Computed values

crystal	symmetry	system	observed	functional	result
titania-II	-	ε_biax = -1% in the (001) plane	TiO2 (Pbcn): a = 4.531, b = 5.501, c = 4.906 Å (powder, on the paper's own axes); unstrained TiO2 (columbite TiO2-II, Pbcn): density 4.33 g/cm³	DFT (PBEsol)	cell parameter a 4.492 Å; length of lattice vector b 5.445 Å; lattice parameter c 4.930 Å; mass per unit volume 4.399 g cm⁻³; mean distance to the closest neighbouring atom 1.868 Å; shortest O nearest-neighbour distance 1.868 Å
Ba2 Fe1 O6 V1	Pmm2, no. 25	-	-	DFT-LDA	magnetization M 0.4 Bohr magnetons per atom
Bi3Sb	Cm	+2.25% uniaxial strain along [100]	-	DFT (PBE)	mean atomic volume 36 Å3/atom
TiBr3	-	sheet, -0.75% biaxial strain in its plane	-	DFT-LDA	magnetization M 0.2 Bohr magnetons per atom
CuAu-ordered Ga2SbAs	P-4m2, no. 115	-	-	DFT (PBEsol)	mass per unit volume 5.463 g cm⁻³; mean distance to the closest neighbouring atom 2.522 Å; cell parameter a 4.164 Å; lattice parameter c 5.891 Å; average Sb-site bond length (4 nearest neighbors) 2.611 Å
TiSiN2O	Cc	-	-	r2SCAN meta-GGA	formation energy from the elements -1.9 eV atom⁻¹
Nb2O5	Cmmm	-	Nb2O5 (C2/c): volume 11.91 Å³/atom (diffraction)	SevenNet-0 (machine-learned potential)	mean atomic volume 14 Å3/atom
F2 Hf1 N2 Sn1	P-4m2, no. 115	-	-	rVV10	average electron effective mass 0.32 m_e
B1 cesium bromide	-	-	-	DFT (PBE)	mean atomic volume 50 Å3/atom
Nb1 S3 Te1 W1	P3m1, no. 156	-	-	PBE+D3(BJ)	cell parameter a 3.228 Å; lattice parameter c 12.76 Å; mass per unit volume 7.219 g cm⁻³; mean distance to the closest neighbouring atom 2.500 Å; shortest Te nearest-neighbour distance 2.877 Å; maximum first-shell bond length around tellurium 2.877 Å
Sn2C3	R3m	-	-	r2SCAN+rVV10	mass per unit volume 6.420 g cm⁻³; mean distance to the closest neighbouring atom 1.888 Å; cell parameter a 3.117 Å; lattice parameter c 50.42 Å; mean first-shell distance ⟨R⟩ for the Sn site 2.223 Å
As1 H1 Li4	I4_1/a, no. 88	-0.75% [001] uniaxial strain	-	AM05	directional harmonic mean hole mass ⟨1/mh*⟩⁻¹ 0.960 m_e; strain energy 0.214 meV per atom; axial stress under uniaxial loading (tensile positive) -0.458 GPa